Calculated properties

trigonal AlInN2 (P3m1) by DFT-PBEsol => shear modulus (Hill average) 75.44 GPa, Young's modulus (Hill average) 195.9 GPa, elastic constant C11 262.5 GPa, elastic constant C12 109.6 GPa, elastic constant C13 96.70 GPa, elastic constant C33 331.7 GPa
hexagonal gallium(II) sulfide (P6_3mc), two-dimensional structure, layer number N = 1 by PBE+D3(BJ) => ionization energy 6.32 eV; vs observed: GaS (P63/mmc): ionisation energy 6.5 eV
InAlNSb (P3m1), (11-20) surface, 3.9 Å film by DFT-PBE => electron affinity 3.29 eV
NiZn, film with its surfaces parallel to the (110) planes, thickness ~12 Å, Mn replacing the outermost Zn atoms by DFT-PBE => work function 4.46 eV
Cd2GeSiO6 (R3) by rSCAN (remark: doubtful) => hole mass (harmonic mean over directions) 2.422 m_e
LiCoO2 (P4/mmm) by DFT-PBE => volume 8.2 Å³/atom; vs observed: LiCoO2 (R-3m): volume 8.06 Å³/atom (diffraction)
orthorhombic MgN2Ti (Pnma), (001) surface plane, 10.7 Å thin film by MACE-MPA-0+D3(BJ) (machine-learned potential) => surface energy 2.12 J/m2
rhombohedral BrKPTi (R3m), (11-20) surface plane, 3.8 Å thin film by DFT (LDA) => ionization energy 3.23 eV
Mn2CdSi (P4/mmm) by DFT-PBEsol => energy of formation -0.03 eV/atom
rhombohedral PtRh (R-3m) by DFT-PBEsol => density of states within about 0.2 eV of the Fermi level 1.666 states/eV per atom, mean Fermi velocity 4.269 10⁵ m/s
cubic palladium diselenide, (001) surface plane, 12.5 Å thin film by DFT-PBE => work function 4.93 eV; vs observed: PdSe2 (puckered pentagonal layered, Pbca): work function 4.88 eV (film, 20 layers, Kelvin probe force microscopy)
rhombohedral CdSeTeZn (R3m), (11-20) surface plane, 8.6 Å thin film by PBE+D3 => computed smallest direct gap 1.637 eV
monoclinic GeN4SiSn (P2_1/m), (010) surface plane, 4.7 Å thin film by PBE+D3(BJ) => computed smallest direct gap 0.170 eV
trigonal AlGaN2 (P3m1), neutral gallium vacancy (V_Ga), calculated in a cell of 36 atoms by DFT-PBE => largest spin moment on one atom 0.603 μB
rhombohedral Al2Ga2InP5 (R3m) by PET-OMat-S+D3(BJ) (machine-learned potential) (remark: without LO-TO splitting) => top optical phonon 469 cm-1
trigonal CCdSeZr (P3m1), (11-20) surface plane, 6.0 Å thin film by DFT-PBE => computed smallest direct gap 1.109 eV
cubic C4HfZr3 (Pm-3m), neutral zirconium vacancy (V_Zr), 32-site supercell, all Δμ = 0 relative to the elemental phases by DFT-PBEsol => defect formation energy 9.39 eV
monoclinic NbS4Sc (P2/m) by PBE+D3(BJ) => mean spacing of the layers 5.543 Å
orthorhombic AlGa2N3 (Imm2) by DFT-r2SCAN => computed widest gap near the Fermi level 2.958 eV, computed gap between filled and empty levels 2.958 eV; vs observed: AlGa2N3 (alloy, P63mc): band gap 4.09 eV (film, photoluminescence peak)
monoclinic Ge4Se3Sn2Te3 (Cm), (010) surface plane, 18.8 Å thin film by DFT-r2SCAN => ionization energy 4.50 eV
rhombohedral Pb2SSe (R-3m), (11-20) surface plane, 8.5 Å thin film by HSE06@PBE => electron affinity 3.28 eV
monoclinic AlN4Sc2Y (P2), neutral yttrium vacancy (V_Y) (site 1 of 2), 32-site supercell, all Δμ = 0 relative to the elemental phases by DFT-PBE => defect formation energy 8.05 eV
orthorhombic BaO6SrTiZr (Pmm2) by SevenNet-0 (machine-learned potential) => shear modulus (Hill average) 70.61 GPa, Young's modulus (Hill average) 178.3 GPa, highest zone-centre vibration of the computed cell 754.6 cm⁻¹, Poisson's ratio (Hill average) 0.263, longitudinal speed of sound in a polycrystal 6.369 km/s, transverse speed of sound in a polycrystal 3.613 km/s
In3Ga2As5 (Imm2) by DFT-PBEsol => volume 25.9 Å³/atom
trigonal AlIn2N3 (P3m1), carbon replacing nitrogen (C_N) (site 1 of 6), with 16.7% carbon by DFT-HSE06 (remark: doubtful) => net spin moment of the cell 0.360 μB, largest spin moment on one atom 0.119 μB
1T-tin diselenide, two-dimensional structure, 5 layers thick by DFT (LDA) => ionization energy 6.02 eV
hexagonal BrNTi2 (P-6m2), (11-20) surface plane, 7.7 Å thin film by DFT-PBE => work function 3.63 eV
tistarite (titanium(III) oxide), (0001) surface plane, 9.3 Å thin film by DFT-PBEsol => mean distance to the nearest neighbour 1.927 Å, distance between the film's outermost nuclei 7.911 Å, shortest distance between two atoms 1.819 Å
orthorhombic magnesium silicon nitride (Pna2_1), gallium replacing silicon (Ga_Si), site fraction 1/8 by DFT-PBEsol (remark: doubtful: the moment doesn't fit the electron count, so bands are partly filled on this k-mesh) => net spin moment of the cell 0.841 μB, largest spin moment on one atom 0.092 μB
InGaPAs (R3m), (11-20) surface, 4.1 Å film by DFT (LDA) => computed band gap 1.68 eV
trigonal As2BeGe (P3m1), (11-20) surface plane, 7.6 Å thin film by DFT-PBEsol => electron affinity 4.56 eV
hexagonal HfN2Zr (P-6m2), neutral hafnium vacancy (V_Hf), 36-site supercell, all Δμ = 0 relative to the elemental phases by PET-MAD-S 1.6 (machine-learned potential) => defect formation energy 4.08 eV